Simulation summary

[optB86b-vdW] Os3O3Br4Cl2 (Immm): volume = 20.2 A^3/atom
[HSE06 hybrid DFT] alpha-sodium aluminum dioxide: volume = 9.4 A^3/atom
[r2SCAN meta-GGA] rhombohedral Ag1 S2 Ta1 (R3m): volume = 18.1 A^3/atom
[r²SCAN+rVV10] monoclinic trisodium niobate (C2/m): volume = 14.1 A^3/atom
[r2SCAN meta-GGA] monoclinic K2 Li1 O4 V1 (P21/m): volume = 14.6 A^3/atom; vs measured: K2 Li1 O4 V1 (C2/m): volume = 15.24 Å³/atom (diffraction)
[r²SCAN+rVV10] hexagonal Ba1 H6 K1 Sc1 (P-6): volume = 13.3 A^3/atom
[r2SCAN meta-GGA] trigonal C1 Ru1 Tc2 (P-3m1): volume = 11.9 A^3/atom
[r²SCAN+rVV10] hexagonal lithium borocarbide (P63/mmc): volume = 7.5 A^3/atom
[r2SCAN meta-GGA] rhombohedral B1 Pt4 (R3c): volume = 14.1 A^3/atom
[r²SCAN+rVV10] monoclinic Al2 As4 Sr3 (C2/c): volume = 26.6 A^3/atom
[r2SCAN meta-GGA] orthorhombic Al1 Pd1 Sr1 (Cmcm): volume = 22.7 A^3/atom
[r2SCAN meta-GGA] RbGaSi2O6 (C2221): volume = 15.8 A^3/atom
[r2SCAN meta-GGA] hexagonal Co4 Pa3 Sn4 Th1 (P-62m): volume = 20.0 A^3/atom
[r2SCAN meta-GGA] rhombohedral In1 O3 Ta1 (R-3): volume = 17.6 A^3/atom
[r2SCAN meta-GGA] La2SnSbTe2 (P-4m2): volume = 31.6 A^3/atom
[r2SCAN meta-GGA] triclinic B1 Mo2 O12 Sb3 (P1): volume = 15.2 A^3/atom